Q: What does DFT (PBE) give for CoIrRu2CuAl5 (space group Pm)?
A: The calculated energy gap is 0.00 eV.

Task: estimate the DFT (PBEsol) result for Mn2SeSO8 (space group Amm2).
Answer: electron band mass 1.25 m0

Task: estimate the hybrid DFT (HSE06) result for WMo2Si6 (space group C222) (uniaxially strained by +1% along [100]) (remark: doubtful: the step to a band edge, which was taken from another method's bands, may not hold here).
Answer: calculated energy gap 0.41 eV

Task: estimate the DFT (PBEsol) result for AlB3N3P (space group Cm) (+3% biaxial strain in the (001) plane, other dimensions held).
Answer: average nearest-neighbor distance 1.592 angstrom, shortest N–neighbor distance in the first coordination shell 1.402 angstrom and longest N–neighbour distance in the first coordination sphere 1.611 angstrom

Q: What does DFT (PBEsol) give for cobalt tantalate (space group C2/m) (under biaxial strain of -0.8% in the (001) plane)?
A: The magnetic moment is 0.33 μB/atom.

Task: estimate the DFT (r2SCAN) result for rubidium tin bromide (space group Pm-3m) (under biaxial strain of +1% in the (111) plane) (remark: without LO-TO splitting).
Answer: highest optical phonon frequency at Γ 47 1/cm

Q: What does DFT (PBE) give for CrNbCN (space group R3m) (sheared by +4.5% between the [11-20] and [1-100] axes)?
A: The average nearest-neighbor distance is 2.081 angstrom, the shortest Cr–neighbor distance in the first coordination shell is 1.998 angstrom and the longest Cr–neighbour distance in the first coordination sphere is 2.302 angstrom.

Task: estimate the DFT (PBE) result for Ir3Ni5Ge2Si6 (space group Pm) (under biaxial strain of -2% in the (001) plane).
Answer: calculated energy gap 0.00 eV

Q: What does revPBE give for InB3N4 (space group P-43m)?
A: The calculated energy gap is 3.43 eV.

Q: What does revPBE give for La2BiFeO6 (space group P-6m2) (remark: doubtful: it includes the strain energy of another functional's geometry)?
A: The enthalpy of formation is -2.18 eV atom⁻¹.

Q: What does DFT (PBE) give for BaPbHf2O6 (space group P4/mmm) (remark: doubtful)?
A: The electron band mass is 0.76 m0.

Q: What does DFT (PBEsol) give for Ni3Ru4 (space group I4/mmm)?
A: The enthalpy of formation is 0.12 eV atom⁻¹.

Task: estimate the r2SCAN+rVV10 result for Al4Se3S (space group P3m1).
Answer: cell volume per atom 24.2 Å3/atom

Task: estimate the DFT (PBE) result for Sr2MnFeO6 (space group P4/mmm) (sheared by +0.75% between the [110] and [001] axes).
Answer: density of states within about 0.2 eV of the Fermi energy 0.150 states/eV per atom, spin polarization P close to the Fermi level 18.32 % and maximum local spin moment 3.423 μ_B

Task: estimate the DFT (PBE) result for SnAs2S2Te2 (space group I-4m2).
Answer: crystallographic density D_x 5.400 g/cc, average nearest-neighbor distance 2.730 angstrom, unit-cell edge length a 5.837 angstrom, c lattice constant 10.61 angstrom and mean distance d_avg of the 6 nearest atoms from the As site 2.858 angstrom

Task: estimate the DFT (r2SCAN) result for ZrSi2O6 (space group C222) (+1.2% biaxial strain in the (001) plane).
Answer: electron band mass 0.61 m0

Q: What does TPSS give for TiZr2WSi4 (space group Pmm2)?
A: The calculated energy gap is 0.00 eV.

Task: estimate the DFT (r2SCAN) result for orthorhombic perovskite sodium magnesium fluoride (under biaxial strain of +2.25% in the (001) plane).
Answer: calculated energy gap 7.83 eV

Task: estimate the SevenNet-0 (machine-learned potential) result for WMo7N8 (space group Cm).
Answer: enthalpy of formation -0.46 eV atom⁻¹

Q: What does DFT (PBE) give for AgZr2 (space group Cmmm)?
A: The cell volume per atom is 21.0 Å3/atom.
When AgZr2 (I4/mmm) is measured, the volume is 21.08 Å³/atom (diffraction).

Q: What does PET-OMat-S (machine-learned potential) give for Ti3TaNb2C6 (space group P2/m) (sheared by +3% between the [100] and [001] axes)?
A: The E_strained − E_unstrained is 5.812 meV per atom and the stress in shear is 5.710 GPa.

Task: estimate the HSE06@PBE result for Föppl-structure lithium peroxide (uniaxially strained by -0.8% along [11-20]).
Answer: calculated direct band gap 4.217 eV
As measured, unstrained LiO (P63/mmc) has an optical gap of 3.0 eV (powder, 295 K, UV/Vis diffuse reflectance).

Q: What does DFT (PBE) give for CdSnW2O8 (space group P2)?
A: The m_h* (harmonic average over directions) is 0.790 m0.

Q: What does LAK give for diamond cubic Si (space group Fd-3m) (remark: without LO-TO splitting)?
A: The highest optical phonon frequency at Γ is 520 1/cm.
When it is measured, the highest zone-centre phonon is 520.4 cm⁻¹ (diamond cubic, Raman spectroscopy).